Simulation summary

[PBE] Ga4AlSb5 (Imm2), (100) surface, 8.8 Å film: ionization potential (IP) = 4.61 eV
[r2SCAN+D4] Bi4SeTe5 (P2/m, #10), 2D form, 2-layer slab: ionization potential (IP) = 5.18 eV
[r2SCAN+D3(BJ)] skippenite (Bi2Se2Te) (R-3m), sheet, 1 layer: ionization potential (IP) = 6.14 eV
[PBEsol] wurtzite ZnO (P63mc), (10-10) surface, 8.5 Å film: ionization potential (IP) = 5.79 eV; vs experiment: ionisation energy 7.82 eV ((10-10) face)
[LDA] indium gallium aluminum antimonide (InGa2Al3Sb6) (C2, #5), (100) surface plane, 13.3 Å slab: ionization potential (IP) = 4.86 eV
[HSE06@PBE] gallium aluminum arsenide (GaAlAs2), (11-20)-oriented film, thickness ≈ 8 Å, indexed as {110} in the underlying cubic cell, P substituted for the outermost As: ionization potential (IP) = 5.76 eV
[HSE06@PBE] monoclinic HfO2 (P21/c), (010) surface, 7.7 Å film: ionization potential (IP) = 4.91 eV
[HSE06] thortveitite-type zinc pyrovanadate(110) slab, 10.1 Å slab: ionization potential (IP) = 8.68 eV
[PBE0@PBE] SnSiC2(11-20) slab (P63mc, #186), 8.4 Å slab: ionization potential (IP) = 5.49 eV
[PBE] α-LiAlO2 (R-3m), (11-20) surface, 4.2 Å film: ionization potential (IP) = 5.25 eV
[PW91] indium aluminum nitride (InAlN2) (I-42d, #122), (110) surface plane, 8.3 Å slab: ionization potential (IP) = 5.28 eV
[WC] BNbO4(110) slab (I41/amd, #141), 4.4 Å slab: ionization potential (IP) = 7.70 eV
[PBE+D3(BJ)] Ga4TeSe3 (P2/m, #10), 2D form, 1-layer (remark: doubtful): ionization potential (IP) = 5.41 eV
[PBEsol] tin disulfide(110) slab (I-42d, #122), 10.2 Å slab: ionization potential (IP) = 6.48 eV; vs experiment: SnS2 (P-3m1): ionisation energy 6.54 eV
[PBE] Al3PAs2(100) slab (I-4m2, #119), 10.0 Å slab: ionization potential (IP) = 5.40 eV
[r2SCAN] Ti2Pt2GeSi (R3m), (11-20) surface, 4.2 Å film: ionization potential (IP) = 4.22 eV